{"formula": "As1 Ga2 In2 P3", "sg": "Pm", "case": "ε_biax = +1.5% in the (001) plane, all other strains zero", "xc": "DFT (r2SCAN)", "average nearest-neighbour interatomic distance [Å]": 2.454, "shortest P nearest-neighbour distance [Å]": 2.383, "maximum first-shell bond length around phosphorus [Å]": 2.575}
{"formula": "Au2 Zr3", "sg": "I4/mmm", "xc": "HISS+SOC", "density of states N(E) averaged over approximately E_F ± 0.2 eV [states/eV per atom]": 0.817}
{"formula": "Ag1 Cu2 Ir3", "sg": "P3m1", "case": "under biaxial strain of +0.5% in the (101̄0) plane", "xc": "DFT (PBEsol)", "density of states N(E) averaged over approximately E_F ± 0.2 eV [states/eV per atom]": 0.829, "energy difference ΔE with respect to the unstrained lattice [meV per atom]": 0.816, "average in-plane stress (tensile positive) [GPa]": 2.093}
{"formula": "Ac1 Br1 Fe1 O6", "sg": "P312", "xc": "PBEsol+SOC", "magnetic moment per atom [μB/atom]": 0.22}
{"formula": "Ag2 Cr2 S6 Sn1", "sg": "C2/c", "xc": "DFT (r2SCAN)", "magnetic moment per atom [μB/atom]": 0.55}
{"formula": "As5 Ga1 In7 Sb3", "sg": "R3m", "xc": "PET-MAD-S 1.6 (machine-learned potential)", "bulk modulus B [GPa]": 51}
{"formula": "Pb1 S1", "sg": "Cmcm", "case": "under an applied pressure of 4 GPa", "xc": "RS-DDH", "calculated energy gap [eV]": 1.31, "measured": "Pb1 S1 (phase not stated) at ambient pressure: band gap = 0.41 eV (bulk crystal)"}
{"formula": "Hf1 Nb2 O9 Pb3", "sg": "P3̄m1", "xc": "DFT (r2SCAN)", "average volume per atom [Å^3/atom]": 13.6}
{"formula": "In1 Pb1 Sb1", "sg": "P6₃mc", "case": "under biaxial strain of +1.5% in the (0001) plane", "xc": "TM", "average volume per atom [Å^3/atom]": 30.5}
{"formula": "Ti2ZnN", "sg": "Cmcm", "xc": "DFT (PBEsol)", "average volume per atom [Å^3/atom]": 12.4}
{"formula": "hcp Fe", "sg": "P63/mmc", "xc": "MN12-SX", "remark": "doubtful: the differences between the cells may be largely numerical noise or rounding", "density of states N(E) averaged over approximately E_F ± 0.2 eV [states/eV per atom]": 0.721, "mean Fermi velocity ⟨v_F⟩ [10⁵ m/s]": 6.341}
{"formula": "Sc4RuCo", "sg": "I422", "case": "at 6 GPa", "xc": "MS-B86bl", "density of states N(E) averaged over approximately E_F ± 0.2 eV [states/eV per atom]": 0.939}
{"formula": "Cd1 Pb1 S1 Te1", "sg": "R3m", "xc": "hybrid DFT (HSE06)", "calculated direct band gap [eV]": 1.169}
{"formula": "As3 B2 In2 N1", "sg": "Amm2", "xc": "hybrid DFT (HSE06)", "remark": "doubtful: it relaxed to a cell whose proportions differ from the given one's by over 8%", "average volume per atom [Å^3/atom]": 18.7}
{"formula": "γ-glycine (C₂H₅NO₂)", "case": "under an applied pressure of 4 GPa", "xc": "PBEsol+D3(BJ)", "calculated direct band gap [eV]": 4.976, "measured": "C2H5NO2 (P31) at ambient pressure: optical gap = 4.86 eV (UV-vis transmission)"}
{"formula": "C₁₄H₁₀N₄S₄", "sg": "C2/m", "xc": "rVV10", "density of states N(E) averaged over approximately E_F ± 0.4 eV [states/eV per atom]": 0.176}
{"formula": "Au1 Ba2 F1 O2", "sg": "R3̄m", "xc": "HSE06+BSE", "binding energy of the first direct exciton [eV]": 0.987, "energy of the first bright exciton [eV]": 2.656, "refractive index n at 589 nm with electron-hole interaction": 2.041}
{"formula": "alpha-MoO3", "sg": "Pnma", "case": "+1.6% biaxial strain in the (100) plane", "xc": "r2SCAN+rVV10", "energy difference ΔE with respect to the unstrained lattice [meV per atom]": 4.232, "average in-plane stress (tensile positive) [GPa]": 3.479}
{"formula": "Na3 O4 Ta1", "sg": "I4̄2m", "xc": "DFT (r2SCAN)", "m_e* [m0]": 0.60}
{"formula": "KAgCl3", "sg": "C2/c", "xc": "PET-OMat-S (machine-learned potential)", "remark": "doubtful: it relaxed to a cell whose proportions differ from the given one's by over 8%", "bulk modulus B [GPa]": 11}
{"formula": "Ca2HfFeO6", "sg": "Fm-3m", "case": "on the lattice of Ba2HfFeO6", "xc": "HSE12", "magnetic moment per atom [μB/atom]": 0.20}
{"formula": "alpha-rhombohedral B", "case": "uniaxially strained by -0.8% along [112̄0]", "xc": "DFT (r2SCAN)", "average volume per atom [Å^3/atom]": 7.2, "measured": "unstrained B (R-3m): volume = 7.32 Å³/atom (diffraction)"}
{"formula": "HfCrNb2C4", "sg": "C2/m", "case": "spins alternating (010) planes", "xc": "DFT (PBEsol)", "average volume per atom [Å^3/atom]": 10.7}
{"formula": "Al1 Co1 Cu1", "sg": "I4mm", "xc": "WC", "density of states N(E) averaged over approximately E_F ± 0.2 eV [states/eV per atom]": 0.484, "mean Fermi velocity ⟨v_F⟩ [10⁵ m/s]": 3.879}